Calculated properties

compound  space group  case  method  remark  result  observed
platinum ditelluride  Pnnm, #58  -  r²SCAN  -  density 9.577 g/cm³; mean distance to the nearest neighbour 2.723 Å; lattice constant a 5.579 Å; lattice constant b 6.723 Å; lattice constant c 4.163 Å; mean distance from the Pt site to its 6 nearest neighbours 2.734 Å  PtTe2 (moncheite, P-3m1): density = 10.16 g/cm³
silicon carbide  P4_2/mnm, #136  -  GFN1-xTB (tight binding)  -  volume 11.9 Å³/atom  SiC (24-layer polytype, R3m): volume = 10.37 Å³/atom (diffraction)
TiWInC  P-6m2  -  HSE  -  formation energy -0.38 eV/atom  -
AsCa2NaO  P4/mmm, #123  -  DFT-LDA  -  volume 18.4 Å³/atom  -
BrCl3I8  P1, #1  -2.25% isotropic strain within the (100) plane  r2SCAN+D3(BJ)  -  calculated smallest direct gap 1.667 eV  -
PSc4Te4  C2/m, #12  -  r²SCAN  -  density of states within about 0.2 eV of the Fermi level 0.354 states/eV per atom  -
AuCu4Hf  F-43m, #216  at p = 4 GPa  r2SCAN+SOC  -  volume 13.3 Å³/atom  -
Cr3Co4Zn  R-3m  -  PBEsol+DMFT  -  largest lasting moment of a d shell in the paramagnet 1.923 μB; largest instantaneous moment of a d shell 2.723 μB; mass enhancement of the quasiparticles 3.176  -
Cl6NaRb2Tl  R-3, #148  -  HISS  -  calculated smallest direct gap 4.111 eV  -
Mg2Cd2STe3  Cm  -  BEEF-vdW  -  volume 32.9 Å³/atom  -
molybdenum diarsenide  C2/m, #12  -0.8% isotropic strain within the (001) plane  r²SCAN  -  density of states within about 0.2 eV of the Fermi level 0.302 states/eV per atom; energy relative to the unstrained cell 1.926 meV/atom; mean in-plane stress, positive in tension -2.452 GPa  -
MgHgS2  I-42d  -  PET-OMat-S (machine-learned potential)  without LO-TO splitting  highest zone-center phonon frequency 341 cm-1  -
V5Ni  Cmmm  -  HSE  -  volume 12.5 Å³/atom  -
C3NTi4  Pm-3m, #221  -  GGA-PBEsol  -  phonon-limited resistivity at 300 K 14.8 μΩ cm  -
Ag2Ga2STe3  C2, #5  -  r²SCAN  -  volume 28.1 Å³/atom  -
GeO6Sr2Ti  C2/m, #12  same cell size and shape as Sr2TiSnO6  GGA-PBEsol  -  calculated band gap 2.34 eV  -
AlMg2Zn3  R-3m, #166  +1.6% isotropic strain within the (0001) plane  N12  -  density of states within about 0.2 eV of the Fermi level 0.335 states/eV per atom; energy relative to the unstrained cell 3.140 meV/atom; mean in-plane stress, positive in tension 2.011 GPa  -
tetragonal strontium molybdate  -  (001) in-plane biaxial strain of +1.5%, no out-of-plane cell relaxation  r²SCAN  -  static dielectric constant 9.6  unstrained SrMoO4 (I41/a): static permittivity = 9.49 (ceramic, microwave frequency)
GeIn2MgO6  R3, #146  -  r2SCAN+D3(BJ)-ATM  -  mean electron effective mass 0.26 m_e  -
SSeSi  I2_12_12_1, #24  -  HSE  -  calculated band gap 3.56 eV  -
AlAs2Ga3P2  P3m1, #156  under uniaxial strain of +2.4% in the [1-100] direction  r2SCAN+D3(BJ)-ATM  doubtful  mean electronic relative permittivity 9.588; long-wavelength refractive index (mean over directions) 3.096  -
NS3Zn  C2/m, #12  -  r2SCAN+rVV10+SOC  -  density of states within about 0.2 eV of the Fermi level 0.160 states/eV per atom  -
A15 IrNb3  -  -0.5% isotropic strain within the (001) plane  r²SCAN  -  lowest optical phonon at the zone centre (negative if imaginary) 112.7 cm⁻¹  -
Cs2AgInCl6 double perovskite  Fm-3m  -  r²SCAN  -  lowest optical phonon at the zone centre (negative if imaginary) 47.24 cm⁻¹; mean lattice thermal conductivity at 300 K 0.594 W/(m K); mean lattice thermal conductivity at 300 K with a single isotope of each element 0.596 W/(m K)  -